PBEsol run on InB4Sb5 in Cm, #8, neutral vacant antimony site (Va_Sb) (next to 3 B), 30-atom host supercell finished: average outward displacement of the defect's nearest neighbors = 0.017 Å, largest displacement of a host atom = 2.743 Å
HSE06 run on Ni3CuS8 in R-3 finished: density of states within about 0.4 eV of the Fermi energy = 0.447 states/eV per atom
r2SCAN run on Ir5Mg2B2Ge in P4/mbm, #127, carbon-for-boron substitution (C_B), 1 in every 8 substituted finished: density of states within about 0.4 eV of the Fermi energy = 0.161 states/eV per atom
PBEsol run on CoMnGe in P31m, #157, neutral vacant cobalt site (Va_Co), 27-atom host supercell finished: average outward displacement of the defect's nearest neighbors = -0.039 Å, largest displacement of a host atom = 0.518 Å
vdW-DF2 run on ordered BaMg2Sn1.5Ge0.5 in C222, #21, silver-for-magnesium substitution (Ag_Mg) (site 3 of 3), 1 in every 12 substituted finished: density of states within about 0.4 eV of the Fermi energy = 0.344 states/eV per atom
HISS+SOC run on LiRbGeF6 (11-20) in P312, #149, t_film = 10.4 Å finished: theoretical minimum direct band gap = 6.633 eV
PBEsol+DMFT run on PbPdF6 in R-3m, #166 finished: long-time d-shell moment in the paramagnet (maximum over sites) = 0.056 μB, largest instantaneous d-shell magnetic moment = 1.010 μB
optB88-vdW run on AgRuF6 in P-31c, #163, cobalt-for-ruthenium substitution (Co_Ru), 1 in every 6 substituted (remark: doubtful: it includes the strain energy of another functional's geometry) finished: ΔE_sub = 0.98 eV
r2SCAN run on AlRuTi4N2 (11-20) in P-6m2, #187, t_film = 5.9 Å finished: avg. NN distance rNN = 2.150 Å, film thickness (nucleus to nucleus) = 4.353 Å, shortest interatomic distance = 1.914 Å
PBEsol run on ScNi in Pm-3m, (110) surface, 8.8 Å film finished: work function φ = 3.51 eV
PBEsol run on Fe2UP2 in I4/mmm, #139, zirconium-for-uranium substitution (Zr_U), 1 in every 5 substituted finished: unit-cell edge length a = 3.744 Å, unit-cell edge length c = 9.190 Å, average distance from the dopant site to its 16 nearest neighbors = 2.918 Å, relative change in volume per atom = -0.913 %
r2SCAN run on monoclinic WZnO4 finished: unit-cell edge length a = 4.675 Å, lattice parameter b = 5.725 Å, unit-cell edge length c = 4.913 Å; vs experiment: a = 4.68, b = 5.712, c = 4.933 Å (wolframite, powder x-ray diffraction, on the paper's own axes)
PET-OMat-S (machine-learned potential) run on Pt2Pd4B in Fddd, Fe substituting for Pd, 1 in 16 finished: ΔE_sub = 0.19 eV
PBEsol run on ZnPd6La2 (10-11) in P-3m1, #164, t_film = 7.6 Å finished: work function φ = 3.05 eV
PBEsol run on ordered In0.5Ga0.5Se0.125S0.125Te0.75 in Pm, #6 finished: Se–neighbour distance averaged over the 6 closest atoms = 2.842 Å, S–neighbour distance averaged over the 6 closest atoms = 2.776 Å
rigid-ion Morse (force field) run on MgSrBaSi2O7 in P2_1, #4 finished: V/N = 15.1 Å3/atom
HSEsol run on MnPt2Cu6 in C2/m, (001) surface, 11.1 Å film (remark: not the ground state) finished: theoretical bandgap = 0.00 eV
r2SCAN run on ordered In0.2Ga0.8N in Cm, #8 finished: unit-cell edge length a = 10.78 Å, lattice parameter b = 3.241 Å, unit-cell edge length c = 7.972 Å
rev-vdW-DF2 run on Sc2SiS, (11-20) slab, ~7 Å slab cut parallel to {110} of the cubic parent structure, with In occupying the outermost Sc sites (remark: doubtful) finished: work function φ = 4.30 eV
PBEsol run on Pt8Cr2V (001) in Immm, #71, t_film = 5.8 Å finished: surface energy σ = 2.29 J/m^2
PBEsol run on W5Ta in C2/m, #12 finished: density of states within about 0.2 eV of the Fermi energy = 0.380 states/eV per atom
HSE06 run on ordered Cd0.875Zn0.125S0.625Se0.375 in P3m1, #156 finished: theoretical largest Eg near the Fermi energy = 1.659 eV, theoretical energy separation between the highest filled and lowest empty states = 1.659 eV
r2SCAN run on Mn2YPN in Cmcm, #63, lanthanum-for-yttrium substitution (La_Y), 1 in every 6 substituted (remark: doubtful: it relaxed to a cell whose proportions differ from the given one's by over 8%) finished: ΔE_sub = 0.44 eV
r2SCAN run on Ni2YB2C in I4/mmm, #139, neutral vacant carbon site (Va_C), 30-atom host supercell finished: average outward displacement of the defect's nearest neighbors = 0.158 Å, largest displacement of a host atom = 0.158 Å
PBEsol run on AlMn2Si (100) in I4/mmm, #139, t_film = 3.7 Å finished: magnetization M = 1.28 Bohr magnetons per atom
BEEF-vdW run on ordered CdSe0.6Te0.4 in I-4m2, #119, neutral vacant selenium site (Va_Se) (site 2 of 2), 30-atom cell, μi = μi(pure element) (remark: doubtful: it includes the strain energy of another functional's geometry) finished: formation enthalpy = 1.78 eV
PBEsol run on VHf4C5 in R-3m, #166, neutral vacant hafnium site (Va_Hf) (site 2 of 2), 30-atom cell, μi = μi(pure element) finished: formation enthalpy = 8.47 eV
PBEsol run on ordered Cd0.25Hg0.25Zn0.5Te in Pmm2, #25, aluminum-for-zinc substitution (Al_Zn), 1 in every 8 substituted (remark: doubtful) finished: ΔE_sub = 0.56 eV
HSE12s run on GaAsO4 (110) in C222_1, #20, t_film = 10.0 Å (remark: doubtful: it includes the strain energy of another functional's geometry) finished: surface energy σ = 0.90 J/m^2
HSE06 run on Ge4Si3 in I-4m2, #119, neutral vacant silicon site (Va_Si) (site 1 of 3), 70-atom cell, Si-rich growth conditions (remark: doubtful: it includes the strain energy of another functional's geometry) finished: formation enthalpy = 3.91 eV
PBEsol run on Ca4PBr5 (010) in C2/m, #12, t_film = 8.3 Å finished: conduction band minimum below the vacuum level = 2.45 eV
TM run on Hf2Ni4ZnIn, (10-10) film, about 7 Å thick finished: density of states within about 0.2 eV of the Fermi energy = 0.582 states/eV per atom